{"compound": "trigonal GePb₈C₃", "space_group": "P3m1", "system": "(0001) in-plane biaxial strain of -1%", "method": "r2SCAN+rVV10", "unit cell dimension a [Å]": 3.585, "lattice parameter c [Å]": 27.62, "mass density [g/cm3]": 9.540, "mean distance to the closest neighbouring atom [Å]": 2.437, "distance from carbon to the closest atom in its first coordination shell [Å]": 1.850, "longest C bond length in the first coordination shell [Å]": 2.289}
{"compound": "tetragonal Hf₅Mn₄Cu", "space_group": "P4/mmm", "method": "PBEsol", "unit cell dimension a [Å]": 3.131, "lattice parameter c [Å]": 15.79, "mass density [g/cm3]": 12.61, "mean distance to the closest neighbouring atom [Å]": 2.697, "distance from manganese to the closest atom in its first coordination shell [Å]": 2.657, "longest Mn bond length in the first coordination shell [Å]": 2.727}
{"compound": "V6AlSn", "space_group": "R-3", "method": "r²SCAN", "unit cell dimension a [Å]": 6.876, "lattice parameter c [Å]": 8.414, "mass density [g/cm3]": 6.525, "mean distance to the closest neighbouring atom [Å]": 2.396}
{"compound": "trigonal Ga₂AlN₂P", "space_group": "P3m1", "system": "under 15 GPa", "method": "r²SCAN", "unit cell dimension a [Å]": 3.251, "lattice parameter c [Å]": 8.265, "mass density [g/cm3]": 4.948, "mean distance to the closest neighbouring atom [Å]": 1.968, "distance from gallium to the closest atom in its first coordination shell [Å]": 1.910, "longest Ga bond length in the first coordination shell [Å]": 1.958}
{"compound": "orthorhombic Sr₄Pd₈Bi₃Sb", "space_group": "Fmm2", "system": "(010) in-plane biaxial strain of -3%", "method": "r²SCAN", "unit cell dimension a [Å]": 9.239, "b-axis lattice constant [Å]": 14.79, "lattice parameter c [Å]": 11.08, "mass density [g/cm3]": 8.559, "mean distance to the closest neighbouring atom [Å]": 2.804, "distance from antimony to the closest atom in its first coordination shell [Å]": 2.696}
{"compound": "Ti2Rh2Co2ZnAl", "space_group": "P-4m2", "method": "r²SCAN", "unit cell dimension a [Å]": 4.188, "lattice parameter c [Å]": 5.924, "mass density [g/cm3]": 8.178, "mean distance to the closest neighbouring atom [Å]": 2.558}
{"compound": "monoclinic Bi₂InS₄I", "space_group": "C2/m", "method": "r²SCAN", "unit cell dimension a [Å]": 12.72, "b-axis lattice constant [Å]": 3.954, "lattice parameter c [Å]": 9.867, "mass density [g/cm3]": 5.904, "mean distance to the closest neighbouring atom [Å]": 2.735, "conventional unit cell angle β [°]": 116.8}
{"compound": "tetragonal Ba₃In₂O₆", "space_group": "I4/mmm", "system": "(001) in-plane biaxial strain of -1.6%", "observed": "unstrained Ba3In2O6 (I4/mmm): a = 4.187, c = 21.704 Å (diffraction)", "method": "r²SCAN", "unit cell dimension a [Å]": 4.140, "lattice parameter c [Å]": 21.92, "mass density [g/cm3]": 6.521, "mean distance to the closest neighbouring atom [Å]": 2.251, "distance from oxygen to the closest atom in its first coordination shell [Å]": 2.097, "longest O bond length in the first coordination shell [Å]": 2.113}
{"compound": "W5Mo", "space_group": "C2/m", "system": "+2.4% biaxial strain in the (100) plane", "method": "r²SCAN", "unit cell dimension a [Å]": 9.900, "b-axis lattice constant [Å]": 3.248, "lattice parameter c [Å]": 6.496, "mass density [g/cm3]": 17.09, "mean distance to the closest neighbouring atom [Å]": 2.774, "distance from molybdenum to the closest atom in its first coordination shell [Å]": 2.773}
{"compound": "Cu3AgNb4O12", "space_group": "P1", "system": "at 7.5 GPa", "method": "r²SCAN", "unit cell dimension a [Å]": 5.159, "b-axis lattice constant [Å]": 5.561, "lattice parameter c [Å]": 7.628, "mass density [g/cm3]": 6.557, "mean distance to the closest neighbouring atom [Å]": 1.927, "distance from oxygen to the closest atom in its first coordination shell [Å]": 1.869}
{"compound": "rhombohedral Al₄N₂PAs", "space_group": "R3m", "system": "(112̄0) in-plane biaxial strain of +1.2%", "method": "r²SCAN", "unit cell dimension a [Å]": 3.512, "lattice parameter c [Å]": 35.63, "mass density [g/cm3]": 3.197, "mean distance to the closest neighbouring atom [Å]": 2.044, "distance from nitrogen to the closest atom in its first coordination shell [Å]": 1.898, "longest N bond length in the first coordination shell [Å]": 2.119}
{"compound": "trigonal CoPt₂Ni₉", "space_group": "P3̄m1", "system": "(0001) in-plane biaxial strain of -1%", "method": "PBEsol", "unit cell dimension a [Å]": 4.988, "lattice parameter c [Å]": 6.200, "mass density [g/cm3]": 12.15, "mean distance to the closest neighbouring atom [Å]": 2.471, "distance from cobalt to the closest atom in its first coordination shell [Å]": 2.468, "longest Co bond length in the first coordination shell [Å]": 2.494}